DFT results

Task: estimate the PET-MAD-S 1.6 (machine-learned potential) result for S1 Se2 Zn3 in Cc, monoclinic.
Answer: average volume per atom 21.6 Å³ per atom

Q: What does PET-OMat-S (machine-learned potential) give for AgSnBi in I4mm?
A: The average volume per atom is 25.9 Å³ per atom.

Q: What does rev-vdW-DF2 give for S1 Si2 in P2_1/m, monoclinic (remark: doubtful: it relaxed to a cell whose proportions differ from the given one's by over 8%)?
A: The average volume per atom is 21.2 Å³ per atom.

Q: What does PBEsol give for Li1 Os1 Pb1 V1 in F-43m, cubic?
A: The average volume per atom is 15.3 Å³ per atom.

Q: What does r2SCAN give for cadmium diarsenide (CdAs2) in Pna2_1, orthorhombic?
A: The average volume per atom is 27.5 Å³ per atom.

Task: estimate the PBEsol result for SrCaCl4 in Cmmm.
Answer: average volume per atom 30.2 Å³ per atom

Task: estimate the r2SCAN result for CuCdAlTe3 in Cm.
Answer: average volume per atom 29.8 Å³ per atom

Task: estimate the HSE06 result for ordered In0.25Ga0.5Al0.25As in C2, monoclinic.
Answer: average volume per atom 24.2 Å³ per atom

Q: What does PBEsol give for Ag1 O2 Rb1 in Cmcm, orthorhombic?
A: The average volume per atom is 21.0 Å³ per atom.

Q: What does PBEsol give for trigonal bismuth trifluoride?
A: The average volume per atom is 12.8 Å³ per atom.
In the lab, BiF3 (Fm-3m) shows a volume of 12.09 Å³/atom (295 K, diffraction).

Task: estimate the HSE06 result for FrNa2AsS4 in I-42m.
Answer: average volume per atom 29.4 Å³ per atom

Task: estimate the PBEsol result for Gd1 Ge1 Ni4 in Cmmm, orthorhombic.
Answer: average volume per atom 13.6 Å³ per atom

Task: estimate the r2SCAN result for C2 Sc5 Y1 in C2/m, monoclinic.
Answer: average volume per atom 20.5 Å³ per atom

Task: estimate the PBEsol result for dinickel silicide (Ni2Si) in P4/nmm, tetragonal.
Answer: average volume per atom 11.2 Å³ per atom
Experiment gives Ni2Si (P63/mmc) a volume of 10.51 Å³/atom (diffraction).

Task: estimate the HSE06 result for ordered Sn2HgSe1.5Te1.5 in Pm, monoclinic.
Answer: average volume per atom 31.1 Å³ per atom

Task: estimate the PBEsol result for V4Fe3CoPt2Ni6 in C2.
Answer: average volume per atom 11.7 Å³ per atom